With r²SCAN+rVV10, we obtain for TeS$_2$ (space group R$\bar{3}$m, no. 166) a formation enthalpy of 0.09 eV per atom.
With r²SCAN+rVV10, we obtain for the niobium cobalt arsenide NbCoAs (space group Pnma, no. 62) a formation enthalpy of -0.53 eV per atom.
With DFT (r2SCAN), we obtain for YPd15Sn4 (space group P4/mmm) a formation enthalpy of -0.57 eV per atom.
With r²SCAN+U+rVV10, we obtain for the titanium tin oxide Ti$_3$SnO$_8$ (space group P2, no. 3) a formation enthalpy of -2.96 eV per atom.
As measured, Al4CO4 (Cmc21) has a formation enthalpy of -2303 kJ/mol (powder, 298.15 K, vapour pressure measurements). Calculations on Al4CO4 (space group Cmc21) with DFT (r2SCAN) yield a formation enthalpy of -2.51 eV per atom.
With DFT (r2SCAN), we obtain for the titanium niobium silicide Ti$_2$NbSi (space group P4$_2$/n, no. 86) a formation enthalpy of -0.54 eV per atom.
Calculations on InSbTe$_3$ (space group R3m, no. 160) with r²SCAN+rVV10 yield a formation enthalpy of -0.26 eV per atom.
Experimentally, ZnP2O6 (phase not stated) has a formation enthalpy of -497.9 kcal/mol (single crystal, 298.15 K). With r²SCAN+rVV10, we obtain for alpha-ZnP2O6 (space group C2/c) a formation enthalpy of -2.26 eV per atom.
With DFT (r2SCAN), we obtain for the silver zirconium telluride Ag$_3$ZrTe$_4$ (space group Pm, no. 6) a formation enthalpy of -0.34 eV per atom.
With DFT (r2SCAN), we obtain for the Zr-Cr compound ZrCr$_2$ (space group Cmcm, no. 63) a formation enthalpy of 0.13 eV per atom.
With DFT (r2SCAN), we obtain for MoFeP (space group Pnma) a formation enthalpy of -0.46 eV per atom.
In the lab, H3PO4 (P21/c) shows a formation enthalpy of -1284.4 kJ/mol, or -1.664 eV/atom (298 K). Calculations on H$_3$PO$_4$ (space group R3, no. 146) with r²SCAN+rVV10 yield a formation enthalpy of -1.63 eV per atom.